- orthorhombic ordered GeS0.5Se0.5 (Pmn21, No. 31): LDA average electron effective mass 0.21 mₑ
- rhombohedral GaBAsSb (R3m, No. 160): PBE+D3(BJ) enthalpy of formation 0.1 eV per atom
- monoclinic Pb2P2O7 (P21/c, No. 14): MACE-MPA-0 (machine-learned potential) average volume per atom 17 Å³ per atom; vs expt.: Pb2P2O7 (P-1): volume 13.86 Å³/atom (diffraction)
- rhombohedral cobalt palladium silicide CoPdSi4 (R-3m, No. 166): r²SCAN average volume per atom 14 Å³ per atom
- orthorhombic ordered Ga0.8Al0.2P (Imm2, No. 44), -1% biaxial strain parallel to (010): PBE orientationally averaged effective hole mass (harmonic average) 0.238 mₑ, total energy per atom referenced to zero strain 2.391 meV/atom, mean biaxial stress (tension positive) -1.757 GPa
- Cu3VO4 (I-42m): HSEsol calculated band-gap energy 1.7 eV; vs expt.: optical gap 1.17 eV (roughly, at an unstated temperature, by diffuse reflectance, on a powder)
- rhombohedral Ag5NCl2 (R-3m, No. 166): PBEsol enthalpy of formation 0.3 eV per atom
- TiO2(B), +0.75% biaxial strain parallel to (100): rigid-ion Morse (force field) (remark: doubtful: it relaxed to a cell whose proportions differ from the given one's by over 8%) total energy per atom referenced to zero strain 0.870 meV/atom, mean biaxial stress (tension positive) 1.381 GPa
- orthorhombic ordered Hf0.5Zr0.5O2 (Pmmn, No. 59): GW (G₀W₀@PBE) calculated band-gap energy 5.8 eV
- B2 PdCu, pressure: 6 GPa: PBEsol unit-cell parameter a 2.933 angstrom, calculated density 11.19 g/cc, ⟨d_NN⟩ 2.540 angstrom, shortest Cu–neighbor distance in the first coordination shell 2.540 angstrom, longest Cu bond length in the first coordination shell 2.540 angstrom, volumetric change -2.951 %; vs expt.: PdCu (CsCl type, Pm-3m) at ambient pressure: a = 2.99 Å
- Mo4S3Se4Te (Pm), +1% uniaxial strain along [010]: GFN1-xTB (tight binding) (remark: doubtful: it relaxed to a cell whose proportions differ from the given one's by over 8%) average volume per atom 19 Å³ per atom
- CrH2 (Fm-3m): LDA (remark: not the ground state; doubtful) G_H 109.3 GPa, Young's modulus (Voigt–Reuss–Hill average) 282.5 GPa, second-order elastic constant C11 375.5 GPa, second-order elastic constant C12 151.6 GPa, second-order elastic constant C44 107.6 GPa, ν_H 0.292
- NbWGeSi3 (Cm): r²SCAN enthalpy of formation -0.3 eV per atom
- trigonal ordered WS1.5Se0.5 (P3m1, No. 156), +3% [11-20] uniaxial strain, lateral dimensions fixed: GFN1-xTB (tight binding) average electron effective mass 0.56 mₑ
- hexagonal zinc sulfide ZnS (P63mc, No. 186), +1.6% (0001) biaxial strain, out-of-plane dimension fixed: PBEsol average electron effective mass 0.16 mₑ; vs expt.: unstrained ZnS (hexagonal (C6v)): electron mass 0.28 m_e (single crystal)
- monoclinic magnesium zinc oxide MgZn6O7 (C2/m, No. 12), uniaxial [010] strain of -2.4%: rigid-ion Morse (force field) total energy per atom referenced to zero strain 4.970 meV/atom, uniaxial stress (tension positive) -7.407 GPa
- tetragonal Co-Pt-Fe compound CoPt2Fe (I-4m2, No. 119): PBEsol enthalpy of formation -0.1 eV per atom
- monoclinic indium silver oxide InAg7O4 (P2/m, No. 10): PBE orientationally averaged effective hole mass (harmonic average) 0.757 mₑ
- GaAl3O6 (R-3), +2% biaxial strain in the (0001) plane: PBEsol (remark: without LO-TO splitting) highest Γ-point phonon frequency 675 cm-1
- monoclinic ordered HfSi0.5Ge0.5O4 (P2/m, No. 10): PBEsol low-frequency dielectric constant 22
- trigonal hafnium molybdenum nitride HfMo2N3 (P-3m1, No. 164): PBEsol calculated density 11.00 g/cc, ⟨d_NN⟩ 2.164 angstrom, unit-cell parameter a 3.082 angstrom, lattice parameter c 7.568 angstrom, average nearest-neighbor distance at the 6-coordinate Mo site 2.175 angstrom
- cubic Ti-Nb-Ru-Al compound TiNbRuAl (F-43m, No. 216), pressure: 5 GPa: PBE calculated band-gap energy 0.0 eV
- V2S3Se, sheet, +2% biaxial strain in its plane: r2SCAN+rVV10 (remark: doubtful) E_vac − E_CBM 5.6 eV
- tetragonal lanthanum rhodium germanide LaRhGe3 (I4mm, No. 107), +1.5% biaxial strain parallel to (110): r²SCAN (110) out-of-plane strain -1.185 %
- low cristobalite (SiO2): PBE+D3 calculated minimum direct band gap 5.641 eV; vs expt.: SiO2 (P42/mnm): optical gap 8.75 eV (single crystal, 290 K, optical absorption threshold)
- cubic zirconium cobalt phosphide ZrCoP (F-43m, No. 216): r²SCAN orientationally averaged effective hole mass (harmonic average) 1.178 mₑ, G_H 91.74 GPa, Young's modulus (Voigt–Reuss–Hill average) 235.0 GPa, second-order elastic constant C11 319.1 GPa, second-order elastic constant C12 108.8 GPa
- tetrataenite (FeNi), +1% biaxial strain parallel to (001): PBEsol average volume per atom 11 Å³ per atom; vs expt.: unstrained FeNi (P4/mmm): volume 11.49 Å³/atom (diffraction)
- zinc-blende CdTe, +2.4% biaxial strain parallel to (001): PBE total energy per atom referenced to zero strain 4.361 meV/atom, mean biaxial stress (tension positive) 0.847 GPa
- Ti2NiAl3 (Pmm2): PBEsol calculated band-gap energy 0.0 eV
- B2 AlIr, in the AlCu lattice: LAK (remark: doubtful) D(E) averaged from about 0.2 eV below to about 0.2 eV above E_F 0.206 states/eV per atom
- InGa2AlAs4 (Cm): PBE calculated band-gap energy 0.0 eV
- ordered Sn0.5Ge0.5S0.5Se1.5, isolated sheet: r²SCAN lowest zone-center optical phonon frequency (negative if imaginary) 76.94 cm-1